Computed values

Crystal	Space group	Case	Theory	Remark	Result	lab value
MgRuGa	Pmmm	+0.8% biaxial strain in the (100) plane	r2SCAN+rVV10	-	volume 18.1 Å³/atom	-
Ga3B4P7	I-4m2	-	r²SCAN	-	hole mass (harmonic mean over directions) 0.252 m_e	-
Al3AsSb2	P3m1	-	LDA	-	bulk modulus 61 GPa	-
Sn2Ge2STe3	R3m	+1.5% biaxial strain in the (0001) plane	PBE0	-	calculated band gap 1.20 eV	-
Sc2ZnO4 (scandium zinc oxide)	R3m	-	HSE06+BSE	-	binding energy of the lowest direct exciton 0.386 eV; energy of the lowest bright exciton 4.344 eV; refractive index at 589 nm with excitons 2.105	-
V-Fe compound V2Fe	P-3m1	7.5 GPa	LDA	-	volume 11.1 Å³/atom	-
Zr-Hf-Ag compound ZrHfAg	P4/nmm	at the lattice parameters of ZrTaAg	GGA-PBEsol	-	resistivity times mean free path, ρλ (along c) 19.00 10⁻¹⁶ Ω m²	-
ZrSi2 (zirconium silicide)	Cmmm	-	MACE-MPA-0 (machine-learned potential)	-	volume 17.0 Å³/atom	ZrSi2 (Cmcm): volume 16.79 Å³/atom (diffraction)
Fe3Co4Ge2 (iron cobalt germanide)	P-3m1	-	GGA-PBEsol	-	lattice constant a 3.972 Å; lattice constant c 7.376 Å; density 9.038 g/cm³; mean distance to the nearest neighbour 2.425 Å	-
CsRbPdH2	R3m	-	PET-OMat-S (machine-learned potential)	-	bulk modulus 11 GPa	-
LaYP2	P4/mmm	-	HSE12s	-	lowest optical phonon at the zone centre (negative if imaginary) 102.5 cm⁻¹	-
NaAlPoTe	Ima2	-	r2SCAN+D3(BJ)-ATM	-	formation energy -0.70 eV/atom	-
La4CdNiO4	Cmmm	-	PET-OMat-S (machine-learned potential)	-	shear modulus (Hill average) 21.26 GPa; Young's modulus (Hill average) 56.32 GPa; highest zone-centre vibration of the computed cell 463.9 cm⁻¹; Poisson's ratio (Hill average) 0.324; longitudinal speed of sound in a polycrystal 3.703 km/s; transverse speed of sound in a polycrystal 1.889 km/s	-
Sc-Rh-Zn compound ScRhZn4	F-43m	+1.2% axial strain in the [001] direction	BLYP	-	calculated smallest direct gap 0.476 eV	-
RaSrBr4 (radium strontium bromide)	R-3m	+3% biaxial strain in (0001), no Poisson relaxation	M08-SO	-	calculated smallest direct gap 6.495 eV	-
fergusonite TaLuO4	C2/c	-0.5% axial strain in the [001] direction	r²SCAN	-	longest distance from Ta to its first shell of neighbours 1.940 Å; mean transverse strain 0.153 %	-
Ti3Ta3Si4 (titanium tantalum silicide)	Amm2	-	GGA-PBEsol	-	volume 15.1 Å³/atom	-
MgCdSnS3	P3m1	-	GGA-PBEsol	-	elastic Debye temperature 322.3 K	-
ScHfP2 (scandium hafnium phosphide)	I41/amd	-	r2SCAN+SOC	-	density of states within about 0.2 eV of the Fermi level 0.323 states/eV per atom	-
ordered In0.5Al0.5P0.25Sb0.75	P-4m2	-	GGA-PBEsol	without LO-TO splitting	highest zone-center phonon 331 cm-1	-
Mg-W-Rh compound MgWRh2	P4/mmm	-	r²SCAN	-	formation energy -0.33 eV/atom	-
RuAg4	R-3m	on the lattice of RuPt4	HSE	-	calculated band gap 0.00 eV	-
MgSiF6	Fm-3m	-	GGA-PBEsol	-	Poisson's ratio (Hill average) 0.271; longitudinal speed of sound in a polycrystal 7.514 km/s; transverse speed of sound in a polycrystal 4.214 km/s; elastic Debye temperature 604.2 K	-
MgZnO2	R-3m	+0.8% uniaxial strain along [0001]	rigid-ion Morse (force field)	-	energy relative to the unstrained cell 0.526 meV/atom; uniaxial stress, positive in tension 2.274 GPa	-
Li4HfS4 (lithium hafnium sulfide)	I-42m	-	SevenNet-l3i5 (machine-learned potential)	-	elastic constant C44 11.93 GPa; Poisson's ratio (Hill average) 0.274; longitudinal speed of sound in a polycrystal 3.902 km/s; transverse speed of sound in a polycrystal 2.176 km/s; elastic Debye temperature 255.5 K	-
Ga4NPSbAs	I-4	-	HSE	-	calculated smallest direct gap 1.378 eV; hole mass (harmonic mean over directions) 0.296 m_e	-
Fr6H2BrCl3	Cm	+3% biaxial strain parallel to (100)	HSE	-	volume 45.1 Å³/atom	-
ordered SnPTe0.5Se0.5	Imm2	-	PET-OMat-S (machine-learned potential)	-	formation energy 0.08 eV/atom	-
Ca2MgVO4	Cmmm	-	r²SCAN	not the ground state	highest zone-centre vibration of the computed cell 569.5 cm⁻¹; largest spin moment on one atom 2.480 μB; energy of mixing from Mg3VO4 and Ca3VO4 in the Cmmm structure 105.2 meV/atom	-
Mg2GeO4	Fddd	-	HSE	-	calculated band gap 4.99 eV	Mg2GeO4 (spinel, Fd-3m): optical gap 5.1 eV (film, spectroscopic ellipsometry)
Li2PbSe3	Imm2	-	SG4	-	volume 25.8 Å³/atom	-
BaAgZn2	Fm-3m	on the lattice of BaMgZn2	HSE12s	-	density of states within about 0.2 eV of the Fermi level 0.871 states/eV per atom; mean Fermi velocity 4.372 10⁵ m/s	-